First-principles data

According to rev-vdW-DF2, Si3C2Sn (space group P3m1, trigonal) (at 2 GPa) has an a-axis length of 3.064 Å, a unit-cell parameter c of 10.87 Å, a crystallographic density Dx of 4.264 g cm⁻³, a mean NN distance of 2.020 Å, a shortest C nearest-neighbour distance of 1.877 Å and a distance from carbon to the furthest atom in its first coordination sphere of 1.897 Å.

According to r²SCAN, Sr2NbSnO6 (space group I4/m) has an a-axis length of 5.739 Å, a unit-cell parameter c of 8.346 Å, a crystallographic density Dx of 5.833 g cm⁻³ and a mean NN distance of 2.139 Å.

According to HSE06@PBE, YNbO4 (space group P-4m2) has a calculated E_gap of 3.79 eV. Measurements on YNbO4 (C2/c) find a band gap of 4.1 eV (powder, absorption edge and luminescence excitation).

At the GGA-PBE level, K6TaNbO16 (space group C2) (remark: doubtful) shows a CBM effective mass of 3.84 m_e.

At the PET-OMat-S (machine-learned potential) level, Hf3TiNb2N6 (space group P-3m1, trigonal) (-0.75% biaxial strain in the (0001) plane) shows an atomic volume of 11.1 Å³ per atom.

At the optB88-vdW level, C (space group R-3m, rhombohedral) (started as R-3m (form 2)) shows an atomic volume of 9.0 Å³ per atom. Measurements on C (Fd-3m) find a volume of 5.67 Å³/atom (303 K, diffraction).

At the GGA-PBE level, NbPdSi2 (space group Pmma, orthorhombic) shows an electronic density of states near the Fermi level (within about 0.2 eV) of 0.431 states/eV per atom.

According to GGA-PBEsol, HfZrO4 (space group P-4m2, tetragonal) (+1.6% biaxial strain in the (110) plane, other dimensions held) has a mean NN distance of 2.069 Å, a shortest Hf nearest-neighbour distance of 2.063 Å and a distance from hafnium to the furthest atom in its first coordination sphere of 2.063 Å.

According to PET-OMat-S (machine-learned potential), NiAl5 (space group C2/m) (+4.5% biaxial strain in the (001) plane, other dimensions held) has an energy difference ΔE with respect to the unstrained lattice of 33.44 meV per atom and a mean in-plane stress (negative in compression) of 7.050 GPa.

At the GGA-PBE level, MgZn5O6 (space group P3m1, trigonal) (+2% biaxial strain in the (0001) plane, other dimensions held) shows an energy difference ΔE with respect to the unstrained lattice of 8.405 meV per atom and a mean in-plane stress (negative in compression) of 5.400 GPa.

According to GGA-PBEsol, K2PdC2 (space group P-3m1, trigonal) (-1.5% biaxial strain in the (10-10) plane) (remark: doubtful) has a CBM effective mass of 0.34 m_e.

According to GGA-PBEsol, In2GaAlN4 (space group R3m, rhombohedral) has an a-axis length of 3.326 Å, a unit-cell parameter c of 32.95 Å, a crystallographic density Dx of 6.033 g cm⁻³ and a mean NN distance of 1.988 Å.

According to r²SCAN, HgV2P4O14 (space group P-1, triclinic) (-2% biaxial strain in the (010) plane) has a total magnetic moment per atom of 0.19 Bohr magnetons per atom.

According to GGA-PBE, HfVO4 (space group P-4m2, tetragonal) (on the lattice of HfSnO4) has a mean NN distance of 2.001 Å and a V-site bond length averaged over the 4 nearest neighbours of 1.977 Å.

At the MACE-MPA-0 (machine-learned potential) level, rhombohedral perovskite LaAlO3 shows an atomic volume of 11.2 Å³ per atom. When it is measured, the volume is 11.05 Å³/atom (diffraction).

According to GGA-PBEsol, AlB2N3 (space group P63mc, hexagonal) (+1% biaxial strain in the (0001) plane) has an energy difference ΔE with respect to the unstrained lattice of 3.013 meV per atom and a mean in-plane stress (negative in compression) of 6.551 GPa.

At the GGA-PBEsol level, NiIn3 (space group Immm, orthorhombic) shows an a-axis length of 2.984 Å, a b-axis length of 4.335 Å, a unit-cell parameter c of 12.69 Å, a crystallographic density Dx of 8.155 g cm⁻³, a mean NN distance of 2.688 Å and a shortest Ni nearest-neighbor distance of 2.632 Å.

At the GW (G0W0@PBEsol) level, Ga2AlSbAs2 (space group I-4m2) shows a calculated direct gap Eg,dir of 1.021 eV.

At the PET-OMat-S (machine-learned potential) level, rock-salt ZrN (space group Fm-3m) (+2% uniaxial strain along [111]) shows a lowest zone-center optical phonon frequency (negative if imaginary) of 453.3 1/cm.

According to GGA-PBEsol, GeSi7 (space group Pm) (remark: without LO-TO splitting) has a highest Γ-point phonon frequency of 498 1/cm.

At the GGA-PBE level, SnSi2C3 (space group P3m1, trigonal) (-3% biaxial strain in the (0001) plane) shows an energy difference ΔE with respect to the unstrained lattice of 31.55 meV per atom and a mean in-plane stress (negative in compression) of -13.90 GPa.

According to PET-MAD-S 1.6 (machine-learned potential), a 2D sheet of TaSnTe4 (remark: without LO-TO splitting) has a highest Γ-point phonon frequency of 187 1/cm.

According to GGA-PBE, In2AlN3 (space group P-3m1, trigonal) (remark: without LO-TO splitting) has a highest Γ-point phonon frequency of 585 1/cm.

At the PW91 level, ScGaAl2N4 (space group Cm, monoclinic) (at 10 GPa) shows a calculated direct gap Eg,dir of 3.522 eV.

According to MACE-MPA-0 (machine-learned potential), Li7TaO6 (space group R3) (+1.5% biaxial strain in the (0001) plane) has an atomic volume of 9.8 Å³ per atom.

According to GGA-PBE, CuAu-ordered GaAlN2 (space group P-4m2) (+3% uniaxial strain along [001]) (remark: without LO-TO splitting) has a highest Γ-point phonon frequency of 671 1/cm.

At the PET-MAD-S 1.6 (machine-learned potential) level, In4S3Se3 (space group R32) (-3.6% biaxial strain in the (10-10) plane, other dimensions held) shows an energy difference ΔE with respect to the unstrained lattice of 33.16 meV per atom and a mean in-plane stress (negative in compression) of -6.707 GPa.

At the WC level, ScGa2AlO6 (space group Cm) shows a calculated direct gap Eg,dir of 3.178 eV.

At the r²SCAN level, Au4TiS4 (space group I-42m, tetragonal) shows a calculated E_gap of 0.23 eV.

At the MACE-MPA-0 (machine-learned potential) level, Si3CGe2 (space group P3m1, trigonal) (+3% biaxial strain in the (0001) plane, other dimensions held) shows an energy difference ΔE with respect to the unstrained lattice of 15.05 meV per atom and a mean in-plane stress (negative in compression) of 4.303 GPa.

According to AM05, HfZr3O8 (space group P-4m2) (-3% biaxial strain in the (001) plane) (remark: doubtful) has a harmonic mean of the directional hole effective masses of 1.148 m_e.

According to PET-OMAD-S (machine-learned potential), a sheet of ZrPtSe2Te2 (-1.5% biaxial strain in its plane) has an energy difference ΔE with respect to the unstrained lattice of 3.672 meV per atom and an average in-plane stress (tensile positive) of -1.026 N/m.